We ran PET-MAD-S 1.6+D3(BJ) (machine-learned potential) on C₅H₃IN₂O₂ (space group P1) (under 4 GPa) and found that its atomic volume is 11 Å^3/atom. When K₃TaSe₄ (space group I-42m) is calculated with LDA, the atomic volume is 38 Å^3/atom. When C₅H₅NTe₃ (space group P-1) ((001) biaxial strain, ε = +1.2%) is calculated with rVV10, the atomic volume is 15 Å^3/atom. We ran PET-OMat-S+D3(BJ) (machine-learned potential) on RbTaI6 (space group C2/m) and found that its atomic volume is 41 Å^3/atom. We ran HSE06 on Ti₆Sn₂As (space group P-62m) and found that its atomic volume is 18 Å^3/atom. We ran SevenNet-0 (machine-learned potential) on MoTi4N5 (space group I4/mmm) and found that its atomic volume is 10 Å^3/atom. We ran PET-OMAD-S (machine-learned potential) on B19 VPt (space group Pmma) (at 5 GPa) and found that its atomic volume is 13 Å^3/atom. Experiment gives VPt (P4/mmm) at ambient pressure a volume of 14.08 Å³/atom (diffraction). We ran PBEsol on HfCrIr₆ (space group P4/mmm) and found that its atomic volume is 14 Å^3/atom. We ran r2SCAN on Ta₄Mo₂C₃ (space group P3m1) and found that its atomic volume is 13 Å^3/atom. When AgTiSnS₄ (space group Imma) (+2% uniaxial strain parallel to [001]) is calculated with PBEsol, the atomic volume is 21 Å^3/atom. When La₃Ga₄ (space group Immm) is calculated with PBEsol, the atomic volume is 25 Å^3/atom. We ran rev-vdW-DF2 on LaClAt₂ (space group R3m) and found that its atomic volume is 39 Å^3/atom. We ran r2SCAN on ordered Sn₀.₃Ge₀.₄Si₀.₃ (space group Imm2) and found that its atomic volume is 25 Å^3/atom. When LaGd₃Cd₁₂ (space group P-6m2) is calculated with PBEsol, the atomic volume is 23 Å^3/atom. When C₂₆H₁₈Se₂ (space group P-1) (under 1 GPa) is calculated with HSE06+D3(BJ), the atomic volume is 10 Å^3/atom. Experimentally, C26H18Se2 (P-1) at ambient pressure has a volume of 11.06 Å³/atom (292 K, diffraction). When LiSeAsS (space group Cm) ((100) biaxial strain, ε = +0.5%) is calculated with PET-OMat-S (machine-learned potential), the atomic volume is 21 Å^3/atom. When zinc-blende cadmium telluride is calculated with LDA, the atomic volume is 33 Å^3/atom. Measurements on CdTe (F-43m) find a volume of 34.01 Å³/atom (diffraction). We ran r2SCAN on FeTi₂Si₂ (space group P4/mbm) (remark: doubtful) and found that its atomic volume is 14 Å^3/atom. When Y8S3 (space group R-3m) is calculated with SevenNet-0 (machine-learned potential), the atomic volume is 27 Å^3/atom. We ran PBEsol on Ga₃Al₃N₅Sb (space group Pmm2) and found that its atomic volume is 14 Å^3/atom. When La₂Sc₄P₂S (space group Cm) is calculated with r2SCAN, the atomic volume is 23 Å^3/atom. When PdNiGe₂ (space group P2₁/m) is calculated with HSE06, the atomic volume is 15 Å^3/atom. When MgCdCo₂Ni₂In₂ (space group P-4m2) (under 4 GPa) is calculated with LDA (remark: doubtful), the atomic volume is 13 Å^3/atom. When CoPtNi₄Si₆ (space group Pmm2) is calculated with PBEsol, the atomic volume is 12 Å^3/atom. We ran PET-OMat-S (machine-learned potential) on MgAg2SnSe4 (space group I-42m) and found that its atomic volume is 28 Å^3/atom. We ran PET-OMat-S (machine-learned potential) on β-tungsten trioxide (space group Pbcn) (+3.6% uniaxial strain parallel to [001]) and found that its atomic volume is 15 Å^3/atom. In the lab, unstrained WO3 (P21/c) shows a volume of 13.24 Å³/atom (diffraction). We ran LDA on Ba₄Sb₂S (space group I4/mmm) and found that its atomic volume is 41 Å^3/atom. When TaV2C2 (space group R-3m) is calculated with r2SCAN, the atomic volume is 11 Å^3/atom. We ran PBEsol on zinc-blende magnesium selenide (space group F-43m) and found that its atomic volume is 26 Å^3/atom. When Y₃ScO₆ (space group R-3) ((10-10) biaxial strain, ε = +0.75%) is calculated with r2SCAN, the atomic volume is 14 Å^3/atom. We ran rVV10 on Ca2N (space group R-3m) and found that its atomic volume is 24 Å^3/atom. Measurements on it find a volume of 24.02 Å³/atom (298 K, diffraction). We ran PET-OMAD-S (machine-learned potential) on PbZn₃SSe₃ (space group P3m1) and found that its atomic volume is 25 Å^3/atom.